When cubic Mg₃P₂ is calculated with r²SCAN, the formation energy is -0.82 eV per atom. Measurements on it find a formation enthalpy of -466 kJ/mol (cubic).
We ran rev-vdW-DF2 on monoclinic ordered GeS₀.₂₅Se₀.₇₅ (space group Pm) (+2.4% biaxial strain in the (001) plane) and found that its hole mass (harmonic mean over directions) is 0.555 m_e, its energy relative to the unstrained cell is 6.973 meV/atom and its mean in-plane stress, positive in tension is 1.995 GPa.
When hexagonal BaAlSi (space group P-6m2) (-1.5% biaxial strain in the (0001) plane, other dimensions held) is calculated with PET-OMAD-S (machine-learned potential), the energy relative to the unstrained cell is 5.618 meV/atom and the mean in-plane stress, positive in tension is -2.389 GPa.
We ran GGA-PBE on monoclinic SrBeS₄ (space group P2₁/c) (remark: doubtful) and found that its electron effective mass is 0.40 electron masses.
We ran GGA-PBEsol on orthorhombic Pd₃Ag₃Sn₂ (space group Pmm2) (-0.8% biaxial strain in the (100) plane) and found that its volume is 16.6 Å³ per atom.
When Pb3SnO (space group Pm-3m) is calculated with GGA-PBEsol, the bulk modulus is 61 GPa.
When orthorhombic AuCuSn₈ (space group C222) (+2% uniaxial strain along [100]) is calculated with GGA-PBE (remark: doubtful), the density of states within about 0.2 eV of the Fermi level is 0.458 states/eV per atom.
When wurtzite AlP (space group P63mc) is calculated with PET-OMAD-S (machine-learned potential), the volume is 20.5 Å³ per atom.
We ran GGA-PBEsol on rhombohedral CuCrS₂ (space group R-3m) (-2% uniaxial strain along [0001]) and found that its electron effective mass is 0.75 electron masses.
When ZnAl2O4 spinel (space group Fd-3m) (-2.4% biaxial strain in the (001) plane) is calculated with GGA-PBEsol (remark: doubtful), the hole mass (harmonic mean over directions) is 0.948 m_e.
We ran r²SCAN on tetragonal LuB₄ (space group P4/mbm) and found that its volume is 9.8 Å³ per atom.
When cubic Mn (space group Fm-3m) is calculated with GGA-PBE, the density of states within about 0.2 eV of the Fermi level is 1.512 states/eV per atom, the mean Fermi velocity is 3.986 10⁵ m/s, the shear modulus (Hill average) is 124.4 GPa, the Young's modulus (Hill average) is 325.6 GPa, the elastic constant C11 is 388.2 GPa and the elastic constant C12 is 230.7 GPa. Measurements on Mn (I-43m) find a shear modulus of 80 GPa and a Young's modulus of 200 GPa (293 K).
When rhombohedral V₃FeSi₄ (space group R3) is calculated with MACE-MPA-0 (machine-learned potential), the bulk modulus is 158 GPa.
When trigonal Y₂MgSe₄ (space group P3m1) (at 1.5 GPa) is calculated with r²SCAN, the calculated band gap is 0.40 eV.
When hexagonal ordered Ge₀.₅Si₀.₅C (space group P-6m2) (-0.5% uniaxial strain along [0001]) is calculated with PBEsol+D3(BJ)-ATM, the lowest optical phonon at the zone centre (negative if imaginary) is 52.68 cm⁻¹, the mean electronic relative permittivity is 10.02 and the long-wavelength refractive index (mean over directions) is 3.166.
We ran HSE06 on tetragonal ordered PbZr₀.₅Ti₀.₅O₃ (space group I4mm) and found that its calculated band gap is 3.42 eV.
When an ultrathin sheet of Sn₂CO₂ (+3% biaxial strain in its plane) is calculated with HSE06@PBE, the electron affinity is 5.80 eV.
When tetragonal ordered Hf₀.₅Zr₀.₅N (space group P4mm) (+1% biaxial strain in the (001) plane) is calculated with GGA-PBE, the density of states within about 0.4 eV of the Fermi level is 0.307 states/eV per atom.
We ran PBE+D3(BJ) on CuSn2ZnO4 (space group I4mm) and found that its density of states within about 0.2 eV of the Fermi level is 0.216 states/eV per atom.
We ran GGA-PBE on a sheet of Bi2Sb2SeTe2S3 and found that its lattice constant a is 4.134 Å, its lattice constant b is 7.131 Å, its mean distance to the nearest neighbour is 2.801 Å and its height between the outermost atoms is 7.478 Å.
When hexagonal Mg₂Ni (space group P6₂22) is calculated with revPBE, the density of states within about 0.4 eV of the Fermi level is 0.508 states/eV per atom.
When fluorite-type PtIn₂ (at 4 GPa) is calculated with LDA, the volume is 20.2 Å³ per atom. In the lab, PtIn2 (Fm-3m) at ambient pressure shows a volume of 21.37 Å³/atom (diffraction).
We ran GGA-PBEsol on hexagonal SiO₂ (space group P6₂22) (+1.5% biaxial strain in the (10-10) plane, other dimensions held) and found that its energy relative to the unstrained cell is 5.806 meV/atom and its mean in-plane stress, positive in tension is 4.505 GPa.
We ran PET-OMat-S (machine-learned potential) on monoclinic MgMnO₂ (space group Cm) and found that its volume is 13.2 Å³ per atom.
When hexagonal HfCo₆Ge₄Si₂ (space group P-6m2) is calculated with AM05, the density of states within about 0.4 eV of the Fermi level is 0.673 states/eV per atom.
We ran LDA on Pb2CuTeO6 (space group I4/m) and found that its largest spin moment on one atom is 0.000 μB.
When orthorhombic ordered CsAuBr₁.₅Cl₁.₅ (space group Fmm2) is calculated with PBE0@PBE, the calculated smallest direct gap is 1.984 eV.
When orthorhombic ZrTaCu₂ (space group Pmma) is calculated with PET-OMat-S (machine-learned potential), the volume is 16.3 Å³ per atom.
We ran SevenNet-l3i5 (machine-learned potential) on cubic LiRh₂Sn (space group Fm-3m) and found that its formation energy is -0.58 eV per atom.
When trigonal NbReS₃Se (space group P3m1) is calculated with PBE+D3(BJ), the volume is 18.5 Å³ per atom.
When rhombohedral YMn₂O₄ (space group R-3m) is calculated with GGA-PBE, the density is 4.828 g/cm³, the mean distance to the nearest neighbour is 2.074 Å, the lattice constant a is 6.348 Å, the lattice constant c is 15.54 Å and the shortest distance from Mn to another atom is 2.052 Å.
When trigonal LaAlMnO₅ (space group P3₁) is calculated with r²SCAN, the magnetic moment is 0.38 μB per atom.